First-principles data

HSE run on HfPt6Ag (space group P4/mmm), neutral Hf vacancy, 32-atom cell, from the pure elements (remark: doubtful: it includes the strain energy of another functional's geometry) finished: formation energy E_f = 6.45 eV
GGA-PBEsol run on La2Sb(010) slab (space group Pnma, No. 62), 10.1 Å thin film finished: density of states within about 0.2 eV of the Fermi energy = 1.260 states/eV per atom
PBEsol+DMFT run on VCl2I (space group Cmcm) finished: theoretical energy band gap = 0.00 eV
HSE run on stannite Cu2ZnSnS4, substitutional Mn on the Cu site, 1 of 8 replaced (remark: doubtful: the moment doesn't fit the electron count, so bands are partly filled on this k-mesh) finished: theoretical largest Eg near the Fermi energy = 0.921 eV, theoretical gap between the highest occupied and lowest unoccupied levels = 0.000 eV, total spin magnetic moment of the cell = 4.75 μB, largest local spin magnetic moment μ_spin = 4.425 μB
GGA-PBEsol run on CaSn2S3(110) slab (space group I4/mmm, No. 139), 5.7 Å thin film finished: ionisation energy = 4.20 eV
DFT-LDA run on MgIrGe(001) slab (space group P4/nmm, No. 129), 12.3 Å thin film (remark: doubtful: it includes the strain energy of another functional's geometry) finished: surface formation energy = 0.96 J/m²
r²SCAN run on V7Ge (space group Pm-3, No. 200), substitutional Si on the Ge site, 1 of 4 replaced finished: density of states within about 0.4 eV of the Fermi energy = 0.982 states/eV per atom
r2SCAN+rVV10 run on rhombohedral CrCl3 (space group R-3), sheet, 2 layers finished: cleaving energy = 0.23 J/m²
r²SCAN run on MgYRh4Sb2(11-20) slab (space group R-3m, No. 166), 6.7 Å thin film (remark: doubtful: the cells may differ in a second way, such as a distortion that only some of them made, so their differences needn't come from the stated change) finished: WF = 4.20 eV
EAM (force field) run on MoPt2 (space group Immm, No. 71) finished: volume = 15.4 Å³ per atom; vs measured: volume 15.06 Å³/atom (diffraction)
HSE run on Y2Ni4AlSi3 (space group C222) finished: density of states within about 0.4 eV of the Fermi energy = 0.422 states/eV per atom
SevenNet-l3i5 (machine-learned potential) run on TiNbVSn (space group F-43m), (110) surface, 6.8 Å film finished: surface formation energy = 1.22 J/m²
PET-OMat-S (machine-learned potential) run on TaNbAsP (space group P1, No. 1), neutral P antisite on the As site (next to 2 Nb and 4 Ta), relative to the pure elements, supercell of 24 atoms finished: formation energy E_f = -0.70 eV
GGA-PBEsol run on NiSe(101) slab (space group P42/mnm, No. 136), 9.3 Å thin film finished: density of states within about 0.2 eV of the Fermi energy = 0.853 states/eV per atom
optB88-vdW run on Ag2Al7 (space group P-31m), (11-20) surface, 7.6 Å film finished: density of states within about 0.2 eV of the Fermi energy = 0.381 states/eV per atom
r²SCAN run on Ca3PtAl3Sn2 (space group P-62m, No. 189) finished: ΔHf = -0.74 eV atom⁻¹
MACE-MPA-0 (machine-learned potential) run on Sr2Ga3 (space group Cmcm), (001) surface, 6.5 Å film finished: surface formation energy = 0.71 J/m²
r²SCAN run on Ti2Sn (space group P63/mmc) finished: volume = 18.2 Å³ per atom; vs measured: volume 17.81 Å³/atom (diffraction)
MACE-MPA-0 (machine-learned potential) run on ScAg2InO4 (space group P-3m1, No. 164) finished: elastic modulus C44 = 13.20 GPa, isotropic Poisson ratio (VRH) = 0.356
DFT-LDA run on RuN2 (space group Pnnm), C substituting for N, 25% C finished: density of states within about 0.4 eV of the Fermi energy = 0.427 states/eV per atom
BLYP run on Ag2PdF4, (010) surface slab, film thickness ~9 Å, plane indexed on the ordered lattice, H replacing the outermost F atoms finished: ionisation energy = 5.59 eV
r²SCAN run on Y2Pt5Si2 (space group P4/mmm, No. 123), substitutional Ti on the Y site (12-fold site), 1 of 8 replaced finished: lattice parameter a = 4.121 Å, c = 8.942 Å, mean dopant–neighbour distance over the 12 closest atoms = 2.841 Å, ΔV/V (per-atom volumes) = -1.552 %
MACE-MPA-0 (machine-learned potential) run on Y2NiZn7 (space group P-4m2, No. 115), neutral Ni antisite on the Zn site (site 1 of 5), relative to the pure elements, supercell of 30 atoms finished: formation energy E_f = 0.05 eV
rev-vdW-DF2 run on Ca3PdZn8 (space group C2/m, No. 12), substitutional Na on the Ca site (16-fold site), 1 of 9 replaced finished: density of states within about 0.4 eV of the Fermi energy = 0.414 states/eV per atom